DFT results

We ran SevenNet-0 (machine-learned potential) on V₃MoB₄ [Pm] and found that its bulk modulus is 279 GPa. When Hf₆AlAs₂ [P-62m] is calculated with DFT-PBEsol, the bulk modulus is 137 GPa. We ran PET-MAD-S 1.6 (machine-learned potential) on Ba6Sr5CaMg4 [C2/m] and found that its bulk modulus is 11 GPa. We ran SevenNet-0 (machine-learned potential) on CuAg₃O₄ [Fmmm] and found that its bulk modulus is 98 GPa. When Ti7C2N5 [C2/m] is calculated with GFN1-xTB (tight binding), the bulk modulus is 244 GPa. When rock-salt magnesium selenide is calculated with DFT-PBEsol, the bulk modulus is 65 GPa. As measured, MgSe (Fm-3m) has a bulk modulus of 62.8 GPa (powder, energy-dispersive X-ray diffraction under pressure). When W₂AlGaSe₈ [Cm] is calculated with PET-OMat-S+D3(BJ) (machine-learned potential), the bulk modulus is 60 GPa. We ran SevenNet-l3i5 (machine-learned potential) on ZrO₂ (zirconium oxide) [Pbcn] and found that its bulk modulus is 140 GPa. In experiments on ZrO2 (ZrO2 type, 7-coordinated, P21/c), the bulk modulus is 210 GPa. We ran DFT-r2SCAN on CsSrTeF [P4/nmm] and found that its bulk modulus is 27 GPa. We ran DFT-r2SCAN on CsY₂Br₇ [Cmmm] and found that its bulk modulus is 28 GPa. When In7GaSe5S3 [P3m1] is calculated with PET-OMAD-S+D3(BJ) (machine-learned potential), the bulk modulus is 37 GPa. We ran DFT-PBEsol on Ag₂Cu₃Al₂ [P3m1] and found that its bulk modulus is 125 GPa. When Mg₃CdTa₂Pd₁₈ [I4mm] is calculated with MACE-MPA-0 (machine-learned potential), the bulk modulus is 141 GPa. We ran MACE-MPA-0 (machine-learned potential) on Y₈RuCu₂ [C2/m] and found that its bulk modulus is 63 GPa. We ran DFT-PBEsol on KNaPH [P3m1] and found that its bulk modulus is 19 GPa. When Pd₂Pt₃Te [C2/m] is calculated with DFT-PBEsol, the bulk modulus is 205 GPa. When Ta₅VCrGa [Pmm2] is calculated with DFT-PBEsol, the bulk modulus is 197 GPa. We ran DFT-r2SCAN on RbNbCl₆ [R-3] and found that its bulk modulus is 13 GPa. When Fe5Ni4Ir2Ga [P1] is calculated with PET-OMat-S (machine-learned potential), the bulk modulus is 175 GPa. When BaBePH [P3m1] is calculated with DFT-r2SCAN, the bulk modulus is 62 GPa. We ran PET-OMat-S+D3(BJ) (machine-learned potential) on In₃Ga₂Al₃P₈ [Pm] and found that its bulk modulus is 77 GPa. When MgIr4 [I4/m] is calculated with DFT-PBEsol, the bulk modulus is 275 GPa. We ran MACE-MPA-0 (machine-learned potential) on MnCo₃B₂ [Fmm2] and found that its bulk modulus is 191 GPa. We ran MACE-MPA-0 (machine-learned potential) on Nb₂MoW₅ [Immm] and found that its bulk modulus is 321 GPa. When Ti₆Nb₃FeCo₂ [Cmmm] is calculated with DFT-PBEsol, the bulk modulus is 162 GPa. When YAgSe2 [P2/m] is calculated with DFT-PBEsol, the bulk modulus is 52 GPa. We ran MACE-MPA-0 (machine-learned potential) on Ti₂Ta₃NbMn₆ [I4mm] and found that its bulk modulus is 236 GPa. When Sc₆P₃Sb₂Bi [C2/m] is calculated with PET-MAD-S 1.6 (machine-learned potential), the bulk modulus is 79 GPa. We ran PET-OMat-S (machine-learned potential) on TiWCu [P4/nmm] and found that its bulk modulus is 177 GPa. We ran DFT-PBEsol on Cs₃RbPd₂H₄ [Amm2] and found that its bulk modulus is 15 GPa. When Hg₂Zn₃SeTe₄ [R3m] is calculated with Stillinger-Weber (force field), the bulk modulus is 50 GPa. When SrMn2Ge2 [Fmmm] is calculated with DFT-PBEsol (remark: doubtful: it relaxed to a cell whose proportions differ from the given one's by over 8%), the bulk modulus is 75 GPa.